Calculated properties

formula & symmetry & system & functional & remark & result & measured \\
\hline
K2S & Fm-3m & Bi substituting for S, 1 in 8 & PBE & - & calculated largest gap near E$_F$ 1.149 eV; calculated electronic gap between occupied and empty levels 0.000 eV & - \\
SnGeP4O14 & P1 & Si substituting for P (site 3 of 4), 25% Si & PBE & - & cell parameter a 5.029 Å; b 6.944 Å; lattice parameter c 8.556 Å; average distance from the dopant site to its 4 nearest neighbors 1.629 Å; relative change in volume per atom 3.749 % & - \\
orthorhombic dicesium trisulfide & Cmc2$_1$, No. 36 & - & PBEsol & - & cell volume per atom 32.9 Å³ per atom & volume 34.21 Å³/atom (diffraction) \\
tetragonal antimony oxybromide & P4/nmm, No. 129 & V$_{Sb}^{×}$, 24 atoms per supercell & PBE+D3(BJ) & - & average outward relaxation of the first-neighbor shell around the defect 0.225 Å; largest host-atom relaxation distance 0.229 Å & - \\
monoclinic MgCd$_3$O$_4$ & Cm, No. 8 & (0 1 0) face, t$_{film}$ = 8.9 Å & LDA & doubtful: it includes the strain energy of another functional's geometry & surface formation energy 1.04 J/m2 & - \\
monoclinic TiPt$_3$Si$_4$ & Pm, No. 6 & Ga$_{Si}$ (site 2 of 4), 1 out of 16 & r2SCAN+SOC & doubtful: it includes the strain energy of another functional's geometry & energy of substitution -0.08 eV & - \\
trigonal TiMoC & P3m1, No. 156 & - & PBE & - & formation energy per atom -0.50 eV atom⁻¹ & - \\
rhombohedral Ba$_3$Al$_3$SiGe$_2$ & R32, No. 155 & - & r2SCAN+rVV10 & doubtful: it includes the strain energy of another functional's geometry & formation energy per atom -0.55 eV atom⁻¹ & - \\
rhombohedral Li$_5$Sn$_2$ & R$\bar{3}$m, No. 166 & (0001) face, t$_{film}$ = 19.8 Å & PBE+SOC & - & work function Φ 3.53 eV & - \\
TiTaC & R3m & (11-20) surface, 6.2 Å film & PBE & doubtful: it includes the strain energy of another functional's geometry & surface formation energy 3.34 J/m2 & - \\
TiO2-II & Pbcn & (001) surface, 12.2 Å film & PBE & - & calculated bandgap 2.49 eV & TiO2 (Pbcn): band gap 3.18 eV (powder, nanostructure, valence-loss EELS and UV-VIS diffuse reflectance) \\
trigonal Si$_2$CGe & P3m1, No. 156 & (11$\bar{2}$0) face, t$_{film}$ = 8.5 Å & PBEsol & - & VBM depth below vacuum 4.54 eV & - \\
TeS3 & Im-3m & Se substituting for Te, 1 in 8 & PBE & - & electronic density of states near the Fermi level (within about 0.4 eV) 0.570 states/eV per atom & - \\
HfRe2 & P63/mmc & (10-10) surface, 4.5 Å film & r2SCAN & doubtful: it includes the strain energy of another functional's geometry & surface formation energy 3.23 J/m2 & - \\
hexagonal silicon carbide & P6$_3$/mmc, No. 194 & (10$\bar{1}$0) face, t$_{film}$ = 9.9 Å & PBEsol & - & electronic density of states near the Fermi level (within about 0.2 eV) 0.409 states/eV per atom & - \\
marcasite-type nickel diantimonide & - & V$_{Ni}^{×}$, 24 atoms per supercell & AM05 & - & electronic density of states near the Fermi level (within about 0.4 eV) 0.466 states/eV per atom & - \\